orthorhombic Bi₂PbO₅ [Cmc2₁] by MACE-MPA-0 (machine-learned potential) (remark: without LO-TO splitting) => ω_max(Γ) 599 cm^-1
trigonal In₃As₂Sb [P31m] by PET-OMat-S+D3(BJ) (machine-learned potential) (remark: without LO-TO splitting) => ω_max(Γ) 218 cm^-1
trigonal Sn₄TiSSe₉ [P3m1] by r²SCAN+rVV10 (remark: without LO-TO splitting) => ω_max(Γ) 295 cm^-1
monoclinic ordered HgSnAs₀.₅Sb₁.₅ [C2] by PET-OMAD-S (machine-learned potential) (remark: without LO-TO splitting) => ω_max(Γ) 203 cm^-1
tetragonal Na₂ZnSnSe₄ [I4̄2m] by DFT-PBEsol (remark: without LO-TO splitting) => ω_max(Γ) 250 cm^-1
tetragonal CuAl₃As₂Te₂ [P4̄m2] by DFT-PBEsol (remark: without LO-TO splitting) => ω_max(Γ) 370 cm^-1
triclinic SrCdGe₂As₄ [P1] by PET-OMat-S (machine-learned potential) (remark: without LO-TO splitting) => ω_max(Γ) 270 cm^-1
orthorhombic Co₂Pt₂Ni₃ [Cmmm] by MACE-MPA-0 (machine-learned potential) (remark: without LO-TO splitting) => ω_max(Γ) 284 cm^-1
CrMnF6 [R-3] by SevenNet-0 (machine-learned potential) (remark: without LO-TO splitting) => ω_max(Γ) 416 cm^-1
B1 rubidium fluoride, -2% uniaxial strain along [110] by DFT-PBEsol (remark: without LO-TO splitting) => ω_max(Γ) 155 cm^-1; vs measured: unstrained RbF (Fm-3m): highest zone-centre phonon 156 cm⁻¹ (far-infrared reflection)
tetragonal ordered PbZr₀.₅Ti₀.₅N₂ [P4mm] by PET-MAD-S 1.6 (machine-learned potential) (remark: without LO-TO splitting) => ω_max(Γ) 667 cm^-1
orthorhombic barium orthostannate (Ba₂SnO₄) [Fddd] by SG4 (remark: without LO-TO splitting) => ω_max(Γ) 638 cm^-1